DFT results

We ran r2SCAN on NbCo2B2 (space group Cmc21) and found that its shear modulus is 147 GPa, its modulus of elasticity in tension is 374 GPa, its Poisson's ratio σ is 0.27, its crystal density is 8.01 g/cm3, its B is 273 GPa and its A^U is 0.52.
We ran r2SCAN on TiIr5Al4 (space group P4/mmm) and found that its shear modulus is 129 GPa, its modulus of elasticity in tension is 331 GPa, its Poisson's ratio σ is 0.28, its crystal density is 13.5 g/cm3, its B is 250 GPa and its A^U is 0.11.
We ran r2SCAN on Mg2Ir3PtSn4 (space group P-4m2) and found that its shear modulus is 25.1 GPa, its modulus of elasticity in tension is 70.4 GPa, its Poisson's ratio σ is 0.40, its crystal density is 10.5 g/cm3, its B is 118 GPa and its A^U is 1.1.
We ran r2SCAN on Nb2Rh6B (space group Fm-3m) and found that its shear modulus is 109 GPa, its modulus of elasticity in tension is 288 GPa, its Poisson's ratio σ is 0.32, its crystal density is 10.9 g/cm3, its B is 267 GPa and its A^U is 0.01.
We ran r2SCAN on La4CoNi3 (space group Pmm2) and found that its shear modulus is 12.3 GPa, its modulus of elasticity in tension is 34.2 GPa, its Poisson's ratio σ is 0.39, its crystal density is 7.24 g/cm3, its B is 47.8 GPa and its A^U is 2.8.
We ran r2SCAN on Au2ZnBi (space group P2_1/m) and found that its shear modulus is 21.4 GPa, its modulus of elasticity in tension is 59.5 GPa, its Poisson's ratio σ is 0.39, its crystal density is 13.6 g/cm3, its B is 87.6 GPa and its A^U is 0.98.
When Rb2Tl2PdO6 (space group C2/m) is calculated with r2SCAN, the shear modulus is 31.6 GPa, the modulus of elasticity in tension is 83.0 GPa, the Poisson's ratio σ is 0.31, the crystal density is 7.00 g/cm3, the B is 69.5 GPa and the A^U is 1.5.
We ran r2SCAN+rVV10 on AsP5 (space group Cm) and found that its shear modulus is 25.6 GPa, its modulus of elasticity in tension is 60.8 GPa, its Poisson's ratio σ is 0.19, its crystal density is 3.07 g/cm3, its B is 23.5 GPa and its A^U is 3.8.
We ran r2SCAN on Sc4Pt2ZnGa (space group R-3m) and found that its shear modulus is 48.5 GPa, its modulus of elasticity in tension is 128 GPa, its Poisson's ratio σ is 0.32, its crystal density is 8.10 g/cm3, its B is 116 GPa and its A^U is 0.43.
We ran r2SCAN on SrAg2InF8 (space group P-1) and found that its shear modulus is 20.4 GPa, its modulus of elasticity in tension is 54.9 GPa, its Poisson's ratio σ is 0.35, its crystal density is 5.56 g/cm3, its B is 53.8 GPa and its A^U is 2.8.
We ran r2SCAN on Ca2PtSn3 (space group Cm) and found that its shear modulus is 24.3 GPa, its modulus of elasticity in tension is 64.2 GPa, its Poisson's ratio σ is 0.32, its crystal density is 6.93 g/cm3, its B is 59.5 GPa and its A^U is 0.53.
When Sc6MgSn (space group P4/mmm) is calculated with r2SCAN, the shear modulus is 38.5 GPa, the modulus of elasticity in tension is 95.3 GPa, the Poisson's ratio σ is 0.24, the crystal density is 3.63 g/cm3, the B is 60.2 GPa and the A^U is 0.50.
We ran r2SCAN on Zr3Rh4 (space group R-3) and found that its shear modulus is 22.5 GPa, its modulus of elasticity in tension is 64.8 GPa, its Poisson's ratio σ is 0.44, its crystal density is 9.55 g/cm3, its B is 181 GPa and its A^U is 14.
We ran r2SCAN+U on BaCo2Si2O7 (space group C2/c) and found that its shear modulus is 37.4 GPa, its modulus of elasticity in tension is 94.3 GPa, its Poisson's ratio σ is 0.26, its crystal density is 4.41 g/cm3, its B is 63.0 GPa and its A^U is 0.45.
When K3PO4 (space group Pnma) is calculated with r2SCAN, the shear modulus is 21.2 GPa, the modulus of elasticity in tension is 54.5 GPa, the Poisson's ratio σ is 0.29, the crystal density is 2.63 g/cm3, the B is 42.6 GPa and the A^U is 0.23. In the lab, it shows a density of 2.564 g/cm³ (orthorhombic, 290 K).
When VMnCoIr (space group Pmmm) is calculated with r2SCAN, the shear modulus is 105 GPa, the modulus of elasticity in tension is 272 GPa, the Poisson's ratio σ is 0.29, the crystal density is 11.3 g/cm3, the B is 218 GPa and the A^U is 1.0.
We ran r2SCAN on CaFeNiSi2 (space group I-4m2) and found that its shear modulus is 61.3 GPa, its modulus of elasticity in tension is 152 GPa, its Poisson's ratio σ is 0.24, its crystal density is 4.53 g/cm3, its B is 97.0 GPa and its A^U is 0.26.
When SmCuS2 (space group P2_1/c) is calculated with r2SCAN, the shear modulus is 44.0 GPa, the modulus of elasticity in tension is 112 GPa, the Poisson's ratio σ is 0.28, the crystal density is 5.97 g/cm3, the B is 83.3 GPa and the A^U is 0.30.
We ran r2SCAN on RbMoO2(AsO4) (space group Fddd) and found that its shear modulus is 21.7 GPa, its modulus of elasticity in tension is 55.2 GPa, its Poisson's ratio σ is 0.27, its crystal density is 4.03 g/cm3, its B is 37.4 GPa and its A^U is 0.80.
When C10H12Br4N2Pb (space group C2/m) is calculated with r2SCAN+rVV10, the shear modulus is 5.5 GPa, the modulus of elasticity in tension is 15.0 GPa, the Poisson's ratio σ is 0.37, the crystal density is 3.00 g/cm3, the B is 17.4 GPa and the A^U is 8.9.
When Ru6ZnAl5 (space group Immm) is calculated with r2SCAN, the shear modulus is 113 GPa, the modulus of elasticity in tension is 289 GPa, the Poisson's ratio σ is 0.28, the crystal density is 8.41 g/cm3, the B is 219 GPa and the A^U is 0.38.
We ran r2SCAN on LaPdCu (space group P-6m2) and found that its shear modulus is 15.6 GPa, its modulus of elasticity in tension is 43.9 GPa, its Poisson's ratio σ is 0.41, its crystal density is 7.91 g/cm3, its B is 78.3 GPa and its A^U is 1.3.
We ran r2SCAN+U on spinel CoFe2O4 (space group Fd-3m) and found that its shear modulus is 71.4 GPa, its modulus of elasticity in tension is 190 GPa, its Poisson's ratio σ is 0.33, its crystal density is 5.16 g/cm3, its B is 183 GPa and its A^U is 0.57. Measurements on it find a Poisson's ratio of 0.307 (polycrystal, 95% dense, ultrasonic longitudinal and transverse speeds), a density of 5.29 g/cm³ (spinel, X-ray density) and a bulk modulus of 185.7 GPa.
We ran r2SCAN on A15 Mo and found that its shear modulus is 104 GPa, its modulus of elasticity in tension is 276 GPa, its Poisson's ratio σ is 0.33, its crystal density is 10 g/cm3, its B is 268 GPa and its A^U is 1.2. Measurements on Mo (Im-3m) find a Young's modulus of 331 GPa (298 K) and a bulk modulus of 261 GPa (fiber). Measurements on Mo (bcc, Im-3m) find a shear modulus of 122 GPa, a Poisson's ratio of 0.31 (298 K) and a density of 10.2 g/cm³ (298 K).
We ran r2SCAN on Hf4ZrFe5 (space group P4/mmm) and found that its shear modulus is 79.0 GPa, its modulus of elasticity in tension is 201 GPa, its Poisson's ratio σ is 0.28, its crystal density is 11.6 g/cm3, its B is 149 GPa and its A^U is 0.34.
We ran r2SCAN on Mn2Al3Si2 (space group Cm) and found that its shear modulus is 99.7 GPa, its modulus of elasticity in tension is 236 GPa, its Poisson's ratio σ is 0.18, its crystal density is 4.45 g/cm3, its B is 123 GPa and its A^U is 0.25.
When Ti5Zn2C3 (space group R-3m) is calculated with r2SCAN, the shear modulus is 92.0 GPa, the modulus of elasticity in tension is 228 GPa, the Poisson's ratio σ is 0.24, the crystal density is 5.18 g/cm3, the B is 144 GPa and the A^U is 0.58.
When C14H12ClNO (space group Pc) is calculated with r2SCAN+rVV10, the shear modulus is 6.8 GPa, the modulus of elasticity in tension is 17.4 GPa, the Poisson's ratio σ is 0.27, the crystal density is 1.47 g/cm3, the B is 12.0 GPa and the A^U is 2.0.
We ran r2SCAN on La2FeAgC (space group P4/mmm) and found that its shear modulus is 38.2 GPa, its modulus of elasticity in tension is 98.6 GPa, its Poisson's ratio σ is 0.29, its crystal density is 6.87 g/cm3, its B is 78.4 GPa and its A^U is 1.3.
We ran r2SCAN on Sc3Ag2Ga4 (space group C2/m) and found that its shear modulus is 53.0 GPa, its modulus of elasticity in tension is 133 GPa, its Poisson's ratio σ is 0.26, its crystal density is 6.38 g/cm3, its B is 88.9 GPa and its A^U is 0.19.
When AgAu4ZnAl2 (space group R-3m) is calculated with r2SCAN, the shear modulus is 19.7 GPa, the modulus of elasticity in tension is 56.5 GPa, the Poisson's ratio σ is 0.43, the crystal density is 13 g/cm3, the B is 134 GPa and the A^U is 9.2.
We ran r2SCAN+U on CoSc2TiO6 (space group R3) and found that its shear modulus is 75.5 GPa, its modulus of elasticity in tension is 199 GPa, its Poisson's ratio σ is 0.32, its crystal density is 4.41 g/cm3, its B is 178 GPa and its A^U is 0.24.